orthorhombic WRu$_{6}$In$_{5}$ [Cmmm] by r²SCAN → atomic volume 16 Å3/atom
monoclinic NdMnO$_{4}$ [P2$_{1}$/c] by r²SCAN → atomic volume 13 Å3/atom
cubic In$_{16}$As$_{15}$P [I-43m] by r2SCAN+rVV10 → atomic volume 28 Å3/atom
BiMn16Si15O48 [P1] by r2SCAN+U → atomic volume 12 Å3/atom
hexagonal SmAgSi [P-62m] by r²SCAN → atomic volume 21 Å3/atom
Ge(CH5PO3N2)3(HPO3)(NH2)2 [P1] by HSE06+D3 → atomic volume 10 Å3/atom
monoclinic Li$_{2}$ReBr$_{6}$ [C2/m] by r2SCAN+rVV10 → atomic volume 25 Å3/atom
G-type cerium pyrosilicate by r²SCAN → atomic volume 14 Å3/atom [experimental value: volume 14.09 Å³/atom (298 K, diffraction)]